Computed values

Nb2CdCl6 (C2/m) by HISS -> calculated band-gap energy 0.0 eV
ordered ZrS0.5Se0.5Te (P3m1), at p = 0.5 GPa by r2SCAN+D3(BJ) -> calculated band-gap energy 0.0 eV
HfGe2 (Cmcm), +1.5% biaxial strain in the (001) plane by r2SCAN+D3(BJ)-ATM -> calculated band-gap energy 0.0 eV [expt.: unstrained HfGe2 (Cmcm): band gap = 0 eV (a metal, no gap)]
ZnIn3AsS4 (P1) by HSE06 -> calculated band-gap energy 2.2 eV
LiScNiSi (F-43m), +2.4% biaxial strain in the (001) plane by HSE06 -> calculated band-gap energy 0.8 eV
L12 TiNi3 (Pm-3m) by r2SCAN -> calculated band-gap energy 0.0 eV
CaGe2O5 (P-1) by HISS -> calculated band-gap energy 5.7 eV
V4In3 (P6/mmm) by AM05+SOC (remark: not the ground state; doubtful) -> calculated band-gap energy 0.0 eV
CsIrTe2 (R-3m) by MGGAC -> calculated band-gap energy 1.6 eV
TiSiC2 (R3m) by LDA -> calculated band-gap energy 1.2 eV
TaNbAgCl12 (P1) by HSE06+D3(BJ) -> calculated band-gap energy 0.0 eV
Ta2WO8 (Cm), +2.25% biaxial strain in (001), no Poisson relaxation by HSE06 (remark: doubtful: the cell isn't fully relaxed) -> calculated band-gap energy 2.8 eV
NaMgP (P4/nmm) by CAM-B3LYP -> calculated band-gap energy 5.2 eV
scheelite-type YVO4 (I41/a), -3% biaxial strain in the (100) plane by HSE06 -> calculated band-gap energy 4.2 eV [expt.: unstrained YVO4 (I41/amd): band gap = 3.7 eV (host lattice of activated phosphor)]
SnS (Cmc21), at 4 GPa by HSE06 -> calculated band-gap energy 0.6 eV [expt.: SnS (herzenbergite, Pnma) at ambient pressure: band gap = 1.1 eV (indirect)]
CuSn4 (Ccce), -2% [010] uniaxial strain by HISS -> calculated band-gap energy 0.0 eV
Rb2TiF4Cl2 (C2/m) by DD-RSH-CAM -> calculated band-gap energy 7.8 eV
Lu3SeS2 (P-3m1) by HSE06 -> calculated band-gap energy 0.0 eV
CZSiS (Cu2ZnSiS4) (Pc), -2% [100] uniaxial strain by HSE06 -> calculated band-gap energy 3.1 eV [expt.: unstrained Cu2ZnSiS4 (wurtz-stannite, Pmn21): band gap = 3.1 eV (indirect, E parallel to c, extrapolated to 0 K)]
wurtzite cadmium(II) telluride, (11-20)-plane biaxial strain: -0.75% by PBEsol0 -> calculated band-gap energy 1.9 eV [expt.: CdTe (P63mc): band gap = 1.47 eV (film, UV-Vis absorption)]
ordered TiPtGe0.75Si0.25 (Pmm2) by r2SCAN -> calculated band-gap energy 1.1 eV
cadmium tin diphosphide (CdSnP2) (I-42d), fixed ZnSnP2 cell by HSE03 -> calculated band-gap energy 1.7 eV [expt.: unstrained CdSnP2 (chalcopyrite, I-42d): band gap = 1.17 eV (direct, lowest interband transition A)]
CsCdP (P-6m2) by HSE03 -> calculated band-gap energy 0.8 eV
Li3TaSe2Te2 (Cmm2), under uniaxial strain of +1.5% in the [010] direction, other dimensions fixed by r2SCAN -> calculated band-gap energy 2.3 eV